[PBE0@PBE] γ-Si3N4 (No. 227): theoretical band gap = 5.4 eV; vs lab value: band gap 4.8 eV (c (cubic))
[HSE06@PBE] Hf2PtS4Se2 (P-3m1): theoretical band gap = 1.3 eV
[HSE06@PBE] SnGe3O8 (No. 12), +0.5% uniaxial deformation along [001] (remark: doubtful: the cell may not be fully relaxed): theoretical band gap = 3.4 eV
[GW (G0W0 from PBE)] moissanite-6H (SiC), initial structure: P63mc, variant 2: theoretical band gap = 2.9 eV; vs lab value: band gap 3.0 eV (6H, 300 K)
[mBJ] Li2TaNbO6 (R-3): theoretical band gap = 3.8 eV
[GGA-PBEsol] PtPdSi2 (No. 11), -3% (010) biaxial strain, out-of-plane dimension fixed: theoretical band gap = 0.0 eV
[r²SCAN] LuYAl2O6 (P4/mmm), on the lattice of LaYAl2O6: theoretical band gap = 3.4 eV
[GGA-PBEsol] delafossite AgAlO2 (No. 166), uniaxially strained by -3.6% along [0001], zero transverse strain: theoretical band gap = 1.9 eV; vs lab value: unstrained AgAlO2 (3-layer polytype, R-3m): band gap 3.2 eV (powder, diffuse reflectance)
[HSE] Pb2HfRuO6 (No. 123), at a pressure of 9 GPa: theoretical band gap = 0.0 eV
[HSE06@PBE] GeSi5N8 (No. 82): theoretical band gap = 5.1 eV
[HSE06@PBE] vacancy-ordered double perovskite Cs2SnCl6 (No. 225), uniaxially strained by +2.4% along [001], zero transverse strain: theoretical band gap = 4.0 eV; vs lab value: unstrained Cs2SnCl6 (Fm-3m): optical gap 4.66 eV (diffuse reflectance)
[r²SCAN] CdZnO2 (No. 156): theoretical band gap = 0.3 eV
[WC] HfZrTiN3 (No. 156), +1% (0001) biaxial strain, out-of-plane dimension fixed: theoretical band gap = 0.0 eV
[LDA] HfZrSi2O8 (No. 3): theoretical band gap = 3.1 eV
[GGA-PBE] RuCo2NiSi8 (No. 8), +2% uniaxial deformation along [001]: theoretical band gap = 0.0 eV
[r²SCAN] MnFe7 (No. 10): theoretical band gap = 0.0 eV